- CuAl$_4$ (#166): AM05 mean atomic volume 15 Å3/atom
- WC-type zirconium monotelluride: HSE06 hybrid DFT mean atomic volume 24 Å3/atom [measured: volume = 23.68 Å³/atom (diffraction)]